Computed values

Formula, Symmetry, Case, Functional, Remark, Result, measured
kalsilite (KAlSiO4), P63, -3% biaxial strain in the (11-20) plane, optB88-vdW, -, computed smallest direct gap 4.614 eV, -
CrBr3, R-3, uniaxial strain ∥ [1-100]: -0.5%, rev-vdW-DF2, -, volume per atom 26.2 Å3/atom, unstrained CrBr3 (R-3): volume 25.74 Å³/atom (diffraction)
ReO3-type WO3, -, -, PBE, -, Voigt–Reuss–Hill shear modulus 125.9 GPa; Young's modulus (Voigt–Reuss–Hill average) 319.8 GPa; ΔE (vs. P4/nmm phase) 23.42 meV/atom, -
FeMn2Ni3, P4mm, -, PBEsol, -, "near-Fermi-level density of states (DOS, window half-width ≈ 0.2 eV) 1.397 states/eV per atom; spin polarisation in the vicinity of the Fermi level 20.56 %; largest on-site spin moment 2.038 μ_B", -
MnCoPd2, Pmmm, "biaxially strained by +2.4% in the (100) plane, cell otherwise fixed", PBEsol, -, magnetic moment 1.62 μ_B/atom, -
Al3PAs2, Imm2, -, r2SCAN+rVV10, -, hole eff. mass (directional harmonic avg.) 0.300 m_e; Voigt–Reuss–Hill shear modulus 46.75 GPa; Young's modulus (Voigt–Reuss–Hill average) 117.9 GPa; Poisson's ratio (Hill) 0.261; empirically predicted hardness H_V 7.060 GPa, -
CaCdO2, P4/mmm, "biaxial ε_∥ = +3.6%, (001) plane", PET-OMAD-S (machine-learned potential), -, strain energy 22.03 meV/atom; direction-averaged in-plane stress σ_ip (positive for tension) 6.784 GPa, -
AuAlS2, P63/mmc, -, PBE, -, hole eff. mass (directional harmonic avg.) 0.640 m_e; Voigt–Reuss–Hill shear modulus 31.30 GPa; Young's modulus (Voigt–Reuss–Hill average) 82.82 GPa; elastic stiffness c11 105.5 GPa; elastic stiffness c12 35.25 GPa, -
Ni4GeSi3, R3, uniaxial strain ∥ [1-100]: +1.2%, LDA, -, volume per atom 11.3 Å3/atom, -
fcc Ru, -, -, PBEsol, -, a-axis lattice constant 3.769 Å; calculated density 12.54 g cm⁻³; mean distance to the closest neighbouring atom 2.665 Å, Ru (P63/mmc): density 12.2 g/cm³ (at STP)
Co2PdNiGe4, Pm, +0.75% biaxial strain in the (001) plane, PBEsol, -, a-axis lattice constant 5.438 Å; lattice parameter b 3.385 Å; unit-cell edge length c 5.938 Å; calculated density 8.713 g cm⁻³; mean distance to the closest neighbouring atom 2.346 Å; minimum first-shell distance around Co 2.271 Å, -
Ag2NiSn, Fm-3m, -, PBE, -, "near-Fermi-level density of states (DOS, window half-width ≈ 0.2 eV) 0.497 states/eV per atom; average Fermi velocity 6.551 10⁵ m/s", -
TiVO4, -, "sheet, -1.5% uniaxial strain in its plane, at right angles to a shortest lattice vector", PBEsol, -, transverse in-plane strain ε_trans 0.435 %, -
TiSiO4, F-43m, "biaxial ε_∥ = -1.5%, (001) plane", LDA+U, -, strain energy 2.290 meV/atom; direction-averaged in-plane stress σ_ip (positive for tension) -1.184 GPa, -
Ge, -, sheet, GFN1-xTB (tight binding), -, "near-Fermi-level density of states (DOS, window half-width ≈ 0.2 eV) 0.086 states/eV per atom; mean in-plane stiffness (2D Young's modulus) 48.45 N/m", -
SnGeSSe, Pmc21, -, HSE03, -, computed electronic band gap 0.91 eV, -
RuNbN2, P3m1, under an applied pressure of 6 GPa, LDA, -, "near-Fermi-level density of states (DOS, window half-width ≈ 0.2 eV) 0.384 states/eV per atom; average Fermi velocity 5.334 10⁵ m/s", -
orthorhombic Ba2LaCu3O7, -, "biaxial ε_∥ = +2%, (001) plane", r²SCAN, -, volume per atom 14.1 Å3/atom, -
AlNbO4, P-4m2, using the ScNbO4 cell parameters, r²SCAN, -, computed electronic band gap 2.13 eV, -
La2YCr3O9, P63cm, -, PBE+U, -, volume per atom 13.9 Å3/atom, -
LiPdGaF6, P-31c, "biaxial ε_∥ = -1%, (0001) plane", r²SCAN, -, volume per atom 11.2 Å3/atom, -
BaCaFeNbO6, F-43m, -, PBE, doubtful, largest on-site spin moment 3.970 μ_B, -
CsFeS2, Immm, -, r²SCAN, -, hole eff. mass (directional harmonic avg.) 1.329 m_e; largest on-site spin moment 3.267 μ_B, -
YScAlN3, P2/c, under an applied pressure of 15 GPa, PBEsol, doubtful: the gap is so narrow that the bands may be crossed or inverted, computed electronic band gap 0.09 eV, -